Calculated properties

TiSe (titanium monoselenide) [No. 187] by rVV10 -> lowest Γ-point phonon frequency excluding acoustic modes (imaginary reported as negative) 242.7 cm-1
ZnAu [No. 166], (1,1) superlattice by DFT-r2SCAN -> volume per atom 16 A^3/atom; vs observed: ZnAu (Pm-3m): volume = 15.58 Å³/atom (diffraction)
ScTi3Ag4 [No. 107], at the lattice parameters of Zr3ScAg4 by DFT-r2SCAN -> electronic density of states near the Fermi level (within about 0.2 eV) 0.761 states/eV per atom
BaLaIn4 [P6/mmm] by DFT-PBEsol -> Debye temperature (elastic) 190.9 K
ilmenite-type zinc metagermanate [No. 148], (11-20) in-plane biaxial strain of +3% by DFT-r2SCAN (remark: doubtful: a label or description may not fit the structure that was computed) -> energy difference ΔE with respect to the unstrained lattice 14.54 meV atom⁻¹
CoPt2Ni [No. 10] by SevenNet-l3i5 (machine-learned potential) -> formation energy 0.0 eV/atom
KNa2Hg3SbP [No. 160], at the lattice parameters of KNa2Au3SbP by BEEF-vdW -> electronic density of states near the Fermi level (within about 0.2 eV) 0.714 states/eV per atom
TiZrSnSe6 [No. 146] by vdW-DF3-opt2 -> volume per atom 24 A^3/atom
MgLaCu2Al [I-4m2] by PBEsol+SOC -> electronic density of states near the Fermi level (within about 0.2 eV) 0.819 states/eV per atom
TaNb4N5 [No. 187] by PET-MAD-S 1.6 (machine-learned potential) (remark: without LO-TO splitting) -> maximum zone-center phonon frequency (no LO-TO splitting) 788 cm-1
Ti4CoP [No. 97] by DFT-PBEsol -> volume per atom 14 A^3/atom
C11b Cr2Al, (110) in-plane biaxial strain of +0.8% by MS2 -> volume per atom 12 A^3/atom
Co5Al4Si [No. 123] by DFT-r2SCAN -> calculated bandgap energy 0.0 eV
TaNb5N6 [No. 189] by HSEsol -> calculated bandgap energy 0.0 eV
TaWRu3Co3 [No. 99] by DFT-PBEsol -> c33 434.5 GPa, c44 204.2 GPa, Poisson's ratio (Hill) 0.278, longitudinal wave speed c_L in a polycrystal 6.113 km/s, polycrystalline transverse sound velocity 3.392 km/s, Debye temperature (elastic) 480.7 K
Hf3Ru2Au [No. 123], at the lattice parameters of Hf3Ru2Cu by MACE-MPA-0 (machine-learned potential) (remark: without LO-TO splitting) -> maximum zone-center phonon frequency (no LO-TO splitting) 187 cm-1
RhPt4Al5 [No. 83] by DFT-r2SCAN -> calculated bandgap energy 0.0 eV
WMo2Cr [F-43m], -2.25% biaxial strain in the (001) plane by DFT-r2SCAN -> volume per atom 14 A^3/atom
B4AlP3As2 [R3m] by DFT-r2SCAN -> formation energy -0.2 eV/atom
CdCu6In [No. 187] by DFT-r2SCAN -> ρ_ph(300 K) in the ab plane 6.590 uOhm cm, phonon-induced electrical resistivity in the c direction at 300 K 4.327 uOhm cm, electron-phonon interaction constant lambda 0.294, electron mean free path λ (300 K) 17.94 nm
Ru2Pt3 [No. 166] by DFT-PBEsol -> electronic density of states near the Fermi level (within about 0.2 eV) 1.032 states/eV per atom, Voigt–Reuss–Hill shear modulus 120.8 GPa, polycrystalline Young's modulus (Hill) 320.1 GPa, c11 546.7 GPa, c12 218.3 GPa, c13 185.4 GPa
full-Heusler TiNi2In by PET-OMAD-S (machine-learned potential) (remark: without LO-TO splitting) -> maximum zone-center phonon frequency (no LO-TO splitting) 216 cm-1
ScSnO2 [No. 12] by DFT-r2SCAN -> volume per atom 15 A^3/atom
Pb2CaSbBr2Cl [No. 123] by OFR2 -> volume per atom 33 A^3/atom
NbS2 [R-3m] by GFN1-xTB (tight binding) (remark: without LO-TO splitting) -> maximum zone-center phonon frequency (no LO-TO splitting) 355 cm-1; vs observed: NbS2 (3-layer polytype, R3m): highest zone-centre phonon = 450 cm⁻¹ (Raman spectroscopy)
PdCd [Pm-3m] by TM -> electronic density of states near the Fermi level (within about 0.2 eV) 0.407 states/eV per atom
L10 MnPd [No. 123], uniaxial [110] strain of -0.75% by DFT-PBEsol -> net spin moment 0.0 μ_B/atom
YHfN2 [R-3m] by DFT-r2SCAN -> electronic density of states near the Fermi level (within about 0.2 eV) 0.214 states/eV per atom, average Fermi velocity 9.099 10⁵ m/s, orientationally averaged unscreened plasma frequency 6.399 eV, ħω_p,ab 6.201 eV, c-axis Drude plasma frequency 6.775 eV, ρ_0λ averaged over transport directions 11.87 10⁻¹⁶ Ω m²
In2Sc5TiAg4 [No. 139] by HISS -> volume per atom 21 A^3/atom
half-Heusler ZrPtSn, uniaxial [001] strain of -1.5% by DFT-HSE06 -> volume per atom 21 A^3/atom
Mg3BN3 (magnesium boron nitride) [No. 123], uniaxial [001] strain of +1.2% by DD-r2SCANH -> calculated bandgap energy 2.1 eV
AgCuAl2Se4 [No. 121] by r2SCAN+rVV10 -> calculated min. direct gap 1.101 eV